DFT results

BLYP+D3(BJ) run on BiSbSeTe2 (C2/m) (remark: doubtful: the gap is so narrow that the bands may be inverted) finished: conduction-band effective mass = 0.08 m₀
PBE+D4 run on wurtzite zinc(II) oxide (P63mc), (10-10) surface plane, 8.5 Å thin film finished: calculated minimum direct energy gap = 1.026 eV [measured: bulk ZnO (wurtzite, P63mc): band gap = 3.35 eV (300 K, direct)]
SevenNet-0 (machine-learned potential) run on Hg6Si2O7 (C2/m), Bi substituting for Si, 1 in 4 finished: energy of substitution = 6.38 eV
PBE0 run on SrPbHfTiO6 (I-4), nickel dopant on a titanium site (NiTi), 1 in every 4 substituted finished: calculated gap between the highest occupied and lowest unoccupied levels = 2.402 eV
PET-OMat-S+D3(BJ) (machine-learned potential) run on ordered W0.5Mo0.5Se2 (P-6m2), chromium dopant on a molybdenum site (CrMo), (0001)-oriented, in-plane biaxial strain of -1.2%, 1 of 4 sites doped finished: energy of substitution = 0.60 eV
WC run on gallium aluminum phosphide Ga2AlP3 (C2/m), carbon dopant on a phosphorus site (CP) (next to 2 Al, 1 Ga and 1 P), 16.7% C doping finished: calculated gap between the highest occupied and lowest unoccupied levels = 0.000 eV
DFT-PBEsol run on Mg3ZnSSeTe2 (Pm) finished: formation energy per atom = -0.89 eV atom⁻¹
HSE06@PBE run on GaB2N3 (Imm2), (100) surface plane, 5.4 Å thin film finished: E_vac − E_CBM = 3.09 eV
HSE06@PBE run on MgP2SnS6 (C2) finished: calculated Eg = 2.28 eV
DFT-PBEsol run on aluminum nitride (AlN), (11-20) thin film, around 8 angstroms thick, outermost aluminum swapped out for indium finished: E_vac − E_VBM = 5.01 eV
MACE-MPA-0 (machine-learned potential) run on AuCu intermetallic (P-6m2) finished: cell volume per atom = 15.4 Å3/atom [measured: AuCu (P4/mmm): volume = 14.39 Å³/atom (diffraction)]
DFT (LDA) run on delta-molybdenum mononitride (P63mc) finished: electronic density of states near the Fermi level (within about 0.4 eV) = 0.398 states/eV per atom
DFT-PBEsol run on Hf2TiSiO8 (Imm2) finished: harmonic average of the effective mass of holes over crystal directions = 1.768 m₀
DFT-PBE run on BaSn (Cmcm), (001) surface, 9.5 Å film finished: WF = 2.98 eV
DFT-r2SCAN run on tantalum molybdenum sulfide Ta4MoS10 (Cm), two-dimensional crystal, 1-layer finished: WF = 5.99 eV
DFT-r2SCAN run on Ge3C (R3m), (11-20) surface plane, 7.3 Å thin film finished: E_vac − E_CBM = 4.29 eV
DFT-PBEsol run on Si3Ge3N8 (C2) finished: calculated Eg = 2.94 eV
DFT-PBEsol run on copper indium aluminum oxide Cu2InAlO4 (P-3m1), (10-10) surface plane, 5.3 Å thin film finished: E_vac − E_VBM = 5.03 eV
rev-vdW-DF2 run on Mo3ReS5TeSe2 (Pm) finished: electronic density of states near the Fermi level (within about 0.4 eV) = 0.277 states/eV per atom, enthalpy of mixing ΔH_mix from the Pm end members Mo3ReS5Se3 and Mo3ReS5Te3 = 3.157 meV atom⁻¹
DFT-r2SCAN run on indium aluminum nitride In2AlN3 (P3m1), mercury dopant on an aluminum site (HgAl), 1 in every 4 substituted finished: total spin magnetic moment of the cell = 1 Bohr magnetons, largest atomic spin magnetic moment = 0.384 Bohr magnetons
WC run on Si2GeN4 (P1), neutral Si vacancy (site 8 of 8), 28-atom cell, from the pure elements (remark: doubtful: it includes the strain energy of another functional's geometry) finished: E_form = 11.50 eV
DFT-PBE run on ordered Sn0.25Si0.25Ge0.5 (P3m1), tantalum dopant on a tin site (TaSn), 1 in every 9 substituted finished: a = 4.120 Å, length of lattice vector c = 6.937 Å, average nearest-neighbor distance at the 4-coordinate dopant site = 2.529 Å, relative change in volume per atom = -0.903 %
MACE-MPA-0 (machine-learned potential) run on rubidium gold iodide RbAuI3 (C2/m) finished: cell volume per atom = 44.2 Å3/atom [measured: volume = 40.85 Å³/atom (295 K, diffraction)]
DFT-PBEsol run on ScZrGa2Ge2 (Amm2), (010) surface, 5.8 Å film finished: WF = 3.87 eV
PET-MAD-S 1.6 (machine-learned potential) run on Sn4Pt4S8Te7Se (P3m1) (remark: doubtful: it includes the strain energy of another functional's geometry) finished: enthalpy of mixing ΔH_mix from the P3m1 end members SnPtS2Se2 and SnPtS2Te2 = 15.22 meV atom⁻¹
DFT-r2SCAN run on NiPt, (100) film, about 9 Å thick ({111} on the underlying cubic axes), with Pd for the outermost Pt finished: electronic density of states near the Fermi level (within about 0.2 eV) = 0.924 states/eV per atom, DOS spin polarization near EF = -68.26 %, largest atomic spin magnetic moment = 1.066 Bohr magnetons
MACE-MPA-0 (machine-learned potential) run on SnGeSi2O8 (P-1) finished: G_VRH = 145.6 GPa, aggregate Young's modulus Y (VRH) = 361.5 GPa, max. Γ phonon freq. (computed cell) = 832.2 cm-1, enthalpy of mixing ΔH_mix from the P21/c end members GeSiO4 and SnSiO4 = 21.91 meV atom⁻¹
DFT-PBEsol run on strontium fluoride (SrF2), (111) thin film, ≈10-Å-thick layer (remark: doubtful) finished: vertical distance between the top and bottom atoms = 8.291 Å
PET-MAD-S 1.6 (machine-learned potential) run on Mg14AlBi intermetallic (P-6m2), neutral aluminum self-interstitial (Al_i), 32-atom supercell, elemental reference states finished: E_form = 1.54 eV
PBE+D3(BJ) run on ordered W0.25Mo0.75S2 (Cm), two-dimensional crystal, 2 monolayers finished: calculated minimum direct energy gap = 1.456 eV
DFT-r2SCAN run on lutetium scandium aluminum nitride LuScAlN3 (Imm2) finished: calculated minimum direct energy gap = 1.658 eV
DFT (LDA) run on Ga4Al2N3P3 (P3m1), neutral phosphorus monovacancy (VP) (site 2 of 3), simulation box of 36 atoms (remark: doubtful) finished: total spin magnetic moment of the cell = 0.000 Bohr magnetons, largest atomic spin magnetic moment = 0.000 Bohr magnetons